Computed values

* PbSnO3 (Amm2), -1% uniaxial strain along [001]: DFT (PBE) lattice constant a 4.129 Å, lattice constant b 5.865 Å, lattice constant c 5.851 Å, density 8.765 g/cm³, mean distance to the nearest neighbour 2.119 Å, shortest distance from Sn to its first shell of neighbours 2.037 Å; vs measured: unstrained PbSnO3 (phase not stated): density 8.1 g/cm³
* Mg3Ni3As4 (P-43m): DFT (PBEsol) lattice constant a 5.650 Å, density 5.051 g/cm³, mean distance to the nearest neighbour 2.429 Å
* GaAl2P3 (P3m1), -1.5% biaxial strain parallel to (11-20): DFT (PBEsol) lattice constant a 3.828 Å, lattice constant c 9.314 Å, density 3.006 g/cm³, mean distance to the nearest neighbour 2.340 Å, shortest distance from P to its first shell of neighbours 2.337 Å, longest distance from P to its first shell of neighbours 2.356 Å
* hexagonal titanium diboride, at 16 GPa: DFT (PBEsol) lattice constant a 2.970 Å, lattice constant c 3.113 Å, density 4.851 g/cm³, mean distance to the nearest neighbour 1.915 Å, shortest distance from B to its first shell of neighbours 1.715 Å, longest distance from B to its first shell of neighbours 1.715 Å; vs measured: TiB2 (AlB2 type, P6/mmm) at ambient pressure: a = 3.03, c = 3.21 Å; TiB2 (hexagonal, hP3, P6/mmm) at ambient pressure: density 4.5 g/cm³
* AgLi3H8N4 (I-4), +3% biaxial strain parallel to (001): DFT (PBEsol) lattice constant a 5.022 Å, lattice constant c 10.91 Å, density 2.328 g/cm³, mean distance to the nearest neighbour 1.315 Å, shortest distance from Ag to its first shell of neighbours 2.406 Å, longest distance from Ag to its first shell of neighbours 2.729 Å
* Pd2Ni2GeSi3 (Pm): r2SCAN meta-GGA lattice constant a 5.445 Å, lattice constant b 3.415 Å, lattice constant c 5.928 Å, density 7.340 g/cm³, mean distance to the nearest neighbour 2.362 Å, β of the conventional cell 90.24 °
* cubic ZrO2 (Fm-3m): DFT (PBEsol) lattice constant a 5.067 Å, density 6.291 g/cm³, mean distance to the nearest neighbour 2.194 Å, shortest distance from Zr to its first shell of neighbours 2.194 Å, longest distance from Zr to its first shell of neighbours 2.194 Å; vs measured: a = 5.12 Å (cubic fluorite, value depends on stabiliser content), density 5.89 g/cm³ (cubic, single crystal, synthetic gem cubic zirconia)
* AgAl (P-6m2): DFT (PBEsol) lattice constant a 2.937 Å, lattice constant c 4.337 Å, density 6.912 g/cm³, mean distance to the nearest neighbour 2.753 Å
* PdNi3 (Pmmm): DFT (PBE) lattice constant a 2.619 Å, lattice constant b 3.539 Å, lattice constant c 5.227 Å, density 9.684 g/cm³, mean distance to the nearest neighbour 2.495 Å
* TbCr4In8 (Fmm2): DFT (PBE) lattice constant a 5.951 Å, lattice constant b 13.71 Å, lattice constant c 13.75 Å
* cubic tin monophosphide: DFT (PBEsol) lattice constant a 5.516 Å, density 5.923 g/cm³, mean distance to the nearest neighbour 2.758 Å; vs measured: a = 5.536 Å (NaCl type, high-pressure phase quenched to ambient, powder X-ray diffraction), density 5.86 g/cm³ (NaCl type, high-pressure phase quenched to ambient, powder X-ray diffraction)
* monoclinic lanthanum orthotantalate, -0.75% uniaxial strain parallel to [100]: DFT (PBEsol) lattice constant a 7.570 Å, lattice constant b 5.540 Å, lattice constant c 7.793 Å, density 7.944 g/cm³, mean distance to the nearest neighbour 2.027 Å, shortest distance from O to its first shell of neighbours 1.922 Å; vs measured: LaTaO4 (monoclinic P21/c): a = 7.63, b = 5.579, c = 7.822 Å (ceramic, 303 K, powder diffraction, on the paper's own axes)
* BaSrZr2O6 (Imm2), +1.2% uniaxial strain parallel to [001]: DFT (PBE) lattice constant a 5.905 Å, lattice constant b 8.317 Å, lattice constant c 6.006 Å, density 5.668 g/cm³, mean distance to the nearest neighbour 2.221 Å, shortest distance from Ba to its first shell of neighbours 2.704 Å
* HfZr2N3 (P-3m1): DFT (PBE) lattice constant a 3.235 Å, lattice constant c 7.942 Å, density 9.299 g/cm³, mean distance to the nearest neighbour 2.273 Å
* Na2Cu2TeO6 (C2/m), +1% uniaxial strain parallel to [001]: DFT (PBEsol) lattice constant a 5.806 Å, lattice constant b 8.643 Å, lattice constant c 6.045 Å, density 4.792 g/cm³, mean distance to the nearest neighbour 2.011 Å, shortest distance from Cu to its first shell of neighbours 1.957 Å; vs measured: Na2Cu2TeO6 (C2/m): a = 5.706, b = 8.675, c = 5.938 Å (single crystal, single-crystal X-ray diffraction, on the paper's own axes)
* Hf2ZrMoN4 (P3m1), at 5 GPa: DFT (PBEsol) lattice constant a 3.019 Å, lattice constant c 11.34 Å, density 11.14 g/cm³, mean distance to the nearest neighbour 2.226 Å